Calculated properties

DFT (PBE) gives BaSrHf₂O₆ (space group P4/mmm, tetragonal) a calculated minimum direct energy gap of 3.922 eV. r2SCAN meta-GGA gives GeSi₃ (space group P4̄m2, tetragonal) (remark: without LO-TO splitting) a highest Γ-point phonon frequency of 494 1/cm. In the lab, Si0.75Ge0.25 (diamond-type random alloy, Fd-3m) shows a highest zone-centre phonon of 502 cm⁻¹ (film, 300 K, Raman scattering). PBE+D3(BJ) predicts that HfTiBr₈ (space group P2, monoclinic) (remark: doubtful) has a hole conductivity effective mass (directional harmonic mean) of 1.183 mₑ. MACE-MPA-0 (machine-learned potential) predicts that CoAsO₃ (space group R3c, rhombohedral) (biaxially strained by +2% in the (0001) plane) (remark: doubtful: it relaxed to a cell whose proportions differ from the given one's by over 8%) has an E_strain of 6.425 meV atom⁻¹ and a mean in-plane normal stress in the tension-positive convention of 3.691 GPa. WC predicts that body-centered cubic Nb has a N(E) within ~0.2 eV of EF of 1.480 states/eV per atom and an avg. Fermi velocity vF of 5.764 10⁵ m/s. DFT (PBE) gives a two-dimensional crystal of WTe₂ an IP of 4.6 eV. DFT (PBE) gives Ni₄AgCuSn₂ (space group P4/mmm, tetragonal) (+0.75% shear deformation between [100] and [001]) an average nearest-neighbor distance of 2.607 Å, a shortest Sn–neighbor distance in the first coordination shell of 2.582 Å and a maximum distance from Sn to its first-shell neighbors of 3.177 Å. DFT (PBEsol) gives Mg₂CdZnO₄ (space group Pm, monoclinic) (biaxially strained by +0.8% in the (001) plane) a cell parameter a of 5.369 Å, a b of 3.351 Å, a cell length c of 5.766 Å, a ρ of 4.648 g/cm³, an average nearest-neighbor distance of 1.996 Å and a shortest Zn–neighbor distance in the first coordination shell of 1.964 Å. r2SCAN meta-GGA predicts that PtFeCoNi (space group Pmm2, orthorhombic) has a N(E) within ~0.2 eV of EF of 0.818 states/eV per atom, an avg. Fermi velocity vF of 3.191 10⁵ m/s, a spin polarization around the Fermi energy of -64.54 % and a maximum site-projected spin moment of 3.027 μ_B. MS2 gives Ge₇Si (space group Pmm2, orthorhombic) an average volume per atom of 23 Å3/atom. MACE-MPA-0 (machine-learned potential) gives MgZnO₂ (space group R3̄m, rhombohedral) an energy difference ΔE with respect to the Pmmn phase of 5.76 meV atom⁻¹. MACE-MPA-0 (machine-learned potential) gives VO₂ (space group P2₁/c, monoclinic) an average volume per atom of 10 Å3/atom. Experimentally, it has a volume of 9.84 Å³/atom (diffraction). r2SCAN meta-GGA predicts that CrSbO₃ (space group R3c, rhombohedral) has a magnetic moment per atom of 0.6 μ_B/atom. DFT-LDA predicts that Hf₂Zr₂SnS₁₀ (space group P3̄m1, trigonal) (+1.5% equibiaxial strain in (0001), other strain components zero) has a calculated bandgap energy of 0.7 eV. PBE+U gives Gd2Fe12Si7 (space group P-6) a magnetic moment per atom of 0.1 μ_B/atom. DFT (PBEsol) gives Al₆N₅As (space group P3m1, trigonal) a ρ of 3.464 g/cm³, an average nearest-neighbor distance of 1.937 Å, a cell parameter a of 3.073 Å, a cell length c of 17.99 Å and an average As-site bond length (4 nearest neighbors) of 2.940 Å. r2SCAN meta-GGA predicts that MnNi7O8 (space group Fm-3m) has a magnetic moment per atom of 0.2 μ_B/atom. DFT (PBEsol) gives SnGe2Te3 (space group I4/mmm) (at 6 GPa) an average volume per atom of 25 Å3/atom. DFT (PBE) predicts that Gd₂Zn₁₇ (space group R3̄m, rhombohedral) has a formation energy per atom of -0.2 eV atom⁻¹. WC gives h-ScN (uniaxially strained by -2% along [0001]) a calculated minimum direct energy gap of 1.065 eV. Experiment gives unstrained ScN (rock-salt, Fm-3m) a smallest direct gap of 2.1 eV. r2SCAN meta-GGA predicts that Sc2O3 (space group P42/mcm) has an average volume per atom of 13 Å3/atom. Measurements on Sc2O3 (Ia-3) find a volume of 11.89 Å³/atom (296 K, diffraction). DFT (PBEsol) gives Hf3W3Zr2C4 (space group P3m1) (+3.6% biaxial strain in the (0001) plane, other dimensions held) an average nearest-neighbor distance of 2.381 Å, a shortest Hf–neighbor distance in the first coordination shell of 2.230 Å and a maximum distance from Hf to its first-shell neighbors of 2.270 Å. DFT (PBEsol) gives BaTe₃ (space group P4̄2₁m, tetragonal) an average volume per atom of 33 Å3/atom. DFT-LDA predicts that a sheet of GeSb2Se4 (-0.75% biaxial strain in its plane) (remark: doubtful) has an electron affinity of 5.6 eV. DFT (PBE) gives GeSi₃O₈ (space group P321, trigonal) (ordering with P321 symmetry, 50% of pairs unlike) an average volume per atom of 17 Å3/atom. DFT (PBE) predicts that Cs₂SnBrClI₄ (space group I4mm, tetragonal) has an average volume per atom of 45 Å3/atom. SevenNet-l3i5 (machine-learned potential) predicts that IrCo₃Si₄ (space group R3, rhombohedral) has a bulk modulus B0 of 221 GPa. HSE06@PBE gives a two-dimensional crystal of GeSe (uniaxial strain εxx = +1.5%, x ∥ shortest lattice vector) an electron affinity of 3.3 eV. DFT (PBE) gives VN (space group Fm3̄m, cubic) (lattice fixed to that of NbN) an avg. Fermi velocity vF of 2.677 10⁵ m/s, a spin polarization around the Fermi energy of 56.75 % and a maximum site-projected spin moment of 1.089 μ_B. DFT (PBEsol) predicts that In3P2As (space group P3m1) has a ρ of 5.068 g/cm³, an average nearest-neighbor distance of 2.559 Å, a cell parameter a of 4.205 Å, a cell length c of 10.30 Å and an average In-site bond length (4 nearest neighbors) of 2.575 Å. PBE0@PBE gives cinnabar-type HgSe (biaxially strained by -0.5% in the (0001) plane) a calculated minimum direct energy gap of 1.701 eV. Measurements on unstrained HgSe (F-43m) find a band gap of 0.0 eV (zero-gap material). DFT-LDA predicts that TiSiO₄ (space group P321, trigonal) (remark: doubtful) has a hole conductivity effective mass (directional harmonic mean) of 2.241 mₑ.